First-principles data

Task: estimate the r2SCAN+D3(BJ) result for Y2CuO2 (yttrium copper oxide) (space group I4/mmm).
Answer: E_f -2.52 eV atom⁻¹

Q: What does DFT-LDA give for intermetallic NbMo5Pt2 (space group P-4m2) (remark: doubtful: it includes the strain energy of another functional's geometry)?
A: The E_f is -0.16 eV atom⁻¹.

Q: What does DFT (PBEsol) give for ZnCdSn3O8 (zinc cadmium tin oxide) (space group Cm) (remark: doubtful)?
A: The static dielectric constant ε_0 is 11.6.

Q: What does DFT (r2SCAN) give for BaGeO (space group R-3m) (on the lattice of BaGeF)?
A: The density of states N(E) averaged over approximately E_F ± 0.2 eV is 0.325 states/eV per atom.

Task: estimate the r2SCAN+rVV10 result for TiNiGe (space group P-62m) (on the lattice of TiPdGe).
Answer: density of states N(E) averaged over approximately E_F ± 0.2 eV 0.615 states/eV per atom

Q: What does DFT (r2SCAN) give for MgHg3S4 (magnesium mercury sulfide) (space group P3m1) (remark: without LO-TO splitting)?
A: The highest Γ-point phonon frequency is 347 1/cm.

Task: estimate the PBEsol+SOC result for intermetallic LaFe2 (space group Fd-3m).
Answer: net magnetization 1.11 μB per atom

Task: estimate the DFT (PBEsol) result for Sr4Te3 (strontium telluride) (space group R-3m) (at 2 GPa).
Answer: calculated band gap 0.00 eV

Q: What does hybrid DFT (HSE06) give for intermetallic TaIrCo4 (space group F-43m)?
A: The E_f is -0.27 eV atom⁻¹.

Q: What does DFT (r2SCAN) give for Mo3GeSi2 (space group P4/mmm)?
A: The mean atomic volume is 14.3 Å^3/atom.

Q: What does hybrid DFT (HSE06) give for intermetallic TaRuNiCu (space group Pmmm)?
A: The E_f is -0.24 eV atom⁻¹.

Q: What does DFT (PBEsol) give for Ba3Ti2S6 (barium titanium sulfide) (space group I4/mmm)?
A: The E_f is -1.85 eV atom⁻¹.

Q: What does DFT (PBEsol) give for WV2N (tungsten vanadium nitride) (space group C2/m)?
A: The density of states N(E) averaged over approximately E_F ± 0.2 eV is 0.726 states/eV per atom, the mean Fermi speed is 3.645 10⁵ m/s, the Voigt–Reuss–Hill shear modulus is 120.1 GPa, the Hill Young's modulus E_H is 315.4 GPa, the unscreened plasma energy averaged over polarisation directions is 5.395 eV and the direction-averaged ρλ is 7.513 10⁻¹⁶ Ω m².

Task: estimate the SCAN result for Ti2Ru (space group P-3m1).
Answer: density of states N(E) averaged over approximately E_F ± 0.2 eV 0.618 states/eV per atom, degree of spin polarisation around E_F 5.56 % and largest local spin magnetic moment μ_spin 1.211 μB

Q: What does DFT (r2SCAN) give for intermetallic NiSn4 (space group I4/mmm) (+2.4% biaxial strain in the (001) plane) (remark: without LO-TO splitting)?
A: The highest Γ-point phonon frequency is 162 1/cm.

Q: What does OFR2 give for CaIn2Si2 (calcium indium silicide) (space group P-3m1)?
A: The mean atomic volume is 23.9 Å^3/atom.

Q: What does DFT (PBEsol) give for Sr2ZnO2Br2 (space group C2/m)?
A: The Voigt–Reuss–Hill shear modulus is 20.08 GPa, the Hill Young's modulus E_H is 52.35 GPa, the highest Γ-point phonon frequency of the simulation cell is 687.4 1/cm, the isotropic Poisson ratio (VRH) is 0.304, the speed of sound (longitudinal, polycrystalline) is 3.845 km/s and the polycrystalline transverse sound velocity is 2.041 km/s.

Task: estimate the DFT-LDA result for SrTiSb (space group I4/mmm) (+0.5% biaxial strain in the (110) plane).
Answer: density of states N(E) averaged over approximately E_F ± 0.2 eV 1.178 states/eV per atom

In experiments on unstrained SnS2 (4-layer polytype, P63mc), the band gap is 2.22 eV (optical absorption).
Task: estimate the r2SCAN+D3(BJ) result for 4H-SnS2 (-3.6% uniaxial strain along [11-20]).
Answer: calculated band gap 1.40 eV

Q: What does PBEsol+SOC give for intermetallic ZrHfRu2 (space group Fm-3m) (on the lattice of ZrNbRu2)?
A: The density of states N(E) averaged over approximately E_F ± 0.2 eV is 0.228 states/eV per atom and the mean Fermi speed is 4.676 10⁵ m/s.

Q: What does DFT (r2SCAN) give for FeSi2 (space group P4/mmm) (+1% uniaxial strain along [001])?
A: The wavenumber of the lowest-lying optical phonon at the Brillouin zone centre (negative if imaginary) is 239.0 1/cm.

Task: estimate the DFT (r2SCAN) result for intermetallic CdMnSn (space group P4/nmm) (remark: not the ground state).
Answer: net magnetization 0.00 μB per atom

Q: What does hybrid DFT (HSE06) give for Hf4O2AsTe (space group P-6m2)?
A: The calculated band gap is 0.00 eV.

Q: What does SevenNet-l3i5 (machine-learned potential) give for Cs3H2F (space group Immm) (-0.75% biaxial strain in the (001) plane)?
A: The mean atomic volume is 32.7 Å^3/atom.

Q: What does DFT (PBEsol) give for Ba4BiAsO8 (space group Cmmm) (+1.5% uniaxial strain along [100]) (remark: without LO-TO splitting)?
A: The highest Γ-point phonon frequency is 638 1/cm.

Q: What does DFT (PBEsol) give for Y4O (space group Pm-3m)?
A: The mean atomic volume is 23.2 Å^3/atom.

Task: estimate the optPBE-vdW result for In3AlSbAs3 (space group Cm).
Answer: E_f -0.24 eV atom⁻¹

Task: estimate the MACE-MPA-0 (machine-learned potential) result for Hf4MoPd (space group P4/mmm).
Answer: wavenumber of the lowest-lying optical phonon at the Brillouin zone centre (negative if imaginary) 48.04 1/cm

Q: What does hybrid DFT (HSE06) give for MgHg2Zn2S5 (magnesium mercury zinc sulfide) (space group R3m)?
A: The calculated direct gap E_g,dir is 1.699 eV.

Task: estimate the hybrid DFT (HSE06) result for MgTl2SnS4 (space group I-42m).
Answer: E_f -0.71 eV atom⁻¹

Q: What does DFT (r2SCAN) give for Zr8AgAuIn2 (space group C2/m) (+2% biaxial strain in the (001) plane)?
A: The lattice parameter along the a axis is 8.870 Å, the unit-cell edge length b is 8.891 Å, the c-axis length is 7.051 Å, the density is 7.954 g/cm³, the mean nearest-neighbour (NN) spacing is 3.121 Å and the shortest Zr nearest-neighbour distance is 3.113 Å.

Task: estimate the DFT (r2SCAN) result for GaAlSb2 (space group Pmm2) (remark: doubtful).
Answer: conduction-band effective mass 0.15 m_e